Simulation summary

[DFT-PBE] HfTi₆N₇ (C2/m), -1.6% uniaxial strain along [001]: atomic volume = 9.9 Å3/atom
[CHGNet 0.3.0 (machine-learned potential)] high-temperature hexagonal CsCuCl3 (P63/mmc), at 1 GPa: atomic volume = 26.2 Å3/atom [expt.: CsCuCl3 (P6122) at ambient pressure: volume = 26.94 Å³/atom (diffraction)]
[MACE-MPA-0 (machine-learned potential)] TaNbO₅ (Pm) (remark: doubtful): atomic volume = 14.3 Å3/atom
[RPBE+U] tetragonal BaTiO₃ (P4mm): atomic volume = 14.0 Å3/atom [expt.: volume = 12.86 Å³/atom (diffraction)]
[DFT-PBE] TaSiC₂ (P3m1), P3m1 order with 12% unlike pairs: atomic volume = 12.4 Å3/atom
[PBE+U] GdTa3O9 (P21/m): atomic volume = 12.9 Å3/atom
[DFT (LDA)] Ni₃Pd (Cmmm): atomic volume = 11.4 Å3/atom
[AM05] fcc Pd: atomic volume = 14.5 Å3/atom [expt.: volume = 14.71 Å³/atom (diffraction)]
[MACE-MPA-0 (machine-learned potential)] RbLaSn₂O₆ (P4/mmm): atomic volume = 14.0 Å3/atom
[PBE+D3(BJ)] Bi2Te3-type In2Te3 (R-3m), -1.2% biaxial strain in the (0001) plane: atomic volume = 29.6 Å3/atom [expt.: unstrained In2Te3 (F-43m): volume = 35.18 Å³/atom (diffraction)]
[DFT (LDA)] NiCu₂Hg (P4/mmm): atomic volume = 12.7 Å3/atom
[SCAN] 3C-SiC (F-43m): atomic volume = 10.4 Å3/atom [expt.: volume = 10.35 Å³/atom (diffraction)]